{"formula": "BiSbS3", "sg": "Pnma, orthorhombic", "case": "neutral vacancy on the sulfur sublattice", "xc": "HSE06+D3", "M_tot(with vacancy) − M_tot(pristine) [Bohr magnetons]": 0.00}
{"formula": "ordered In0.5Al0.5Sb0.125As0.875", "sg": "P2221, orthorhombic", "xc": "r2SCAN+rVV10", "volume [Å³ per atom]": 26.0}
{"formula": "RhTc2O6", "sg": "P-31m, trigonal", "case": "(10-10) surface plane", "xc": "r²SCAN", "E_surf [J/m²]": 1.41}
{"formula": "GeW2O6", "sg": "P42/mnm, tetragonal", "xc": "r²SCAN", "density [g/cm3]": 9.40, "cohesive energy [eV per atom]": 6.07, "density of states at the Fermi level [per eV per atom]": 0.077}
{"formula": "Ir3Si", "sg": "I4/mcm, tetragonal", "xc": "BEEF-vdW", "density [g/cm3]": 17.84, "density of states at the Fermi level [per eV per atom]": 0.66, "expt.": "density = 18.52 g/cm³ (SeTl type)"}
{"formula": "Mn3Fe2GeSi2", "sg": "Cmcm, orthorhombic", "xc": "r²SCAN", "density [g/cm3]": 6.67, "decomposition energy (negative if stable) [meV atom⁻¹]": 17, "cohesive energy [eV per atom]": 4.31, "density of states at the Fermi level [per eV per atom]": 0.47}
{"formula": "IrS2", "sg": "Pnma, orthorhombic", "xc": "r²SCAN", "volume [Å³ per atom]": 16.8, "expt.": "volume = 16.54 Å³/atom (diffraction)"}
{"formula": "Co5Ge", "sg": "P4/mmm", "xc": "r²SCAN", "largest site-resolved magnetic moment [Bohr magnetons]": 2.00, "magnetization [T]": 1.46, "magnitude of the spin polarization at the Fermi level [%]": 48, "lowest energy among non-FM spin configurations, referenced to FM [meV per magnetic atom]": 20}
{"formula": "ordered RbIrPtGe0.75Si0.25As", "sg": "C2, monoclinic", "xc": "r²SCAN", "net magnetic moment μ [μB/atom]": 0.00}
{"formula": "CsHfSbTe", "sg": "R3m, rhombohedral", "xc": "r2SCAN+rVV10", "formation energy per atom [eV per atom]": -0.86}
{"formula": "Mg7GeMo16O56", "sg": "P1, triclinic", "xc": "HSE06", "volume [Å³ per atom]": 16.5}
{"formula": "Lu4Pd3", "sg": "I4/mmm, tetragonal", "case": "(001) surface plane", "xc": "r2SCAN+rVV10", "E_surf [J/m²]": 1.21}
{"formula": "ScSiSe", "sg": "P4/nmm, tetragonal", "xc": "r2SCAN+rVV10", "formation energy per atom [eV per atom]": -1.16}
{"formula": "RhInSn", "sg": "F-43m", "xc": "PBEsol", "volume [Å³ per atom]": 20.7}
{"formula": "La3AlO", "sg": "Pm-3m", "xc": "r²SCAN", "formation energy per atom [eV per atom]": -1.46}
{"formula": "InAs3O9", "sg": "P-1", "case": "(100) surface", "xc": "r²SCAN", "E_surf [J/m²]": 0.72}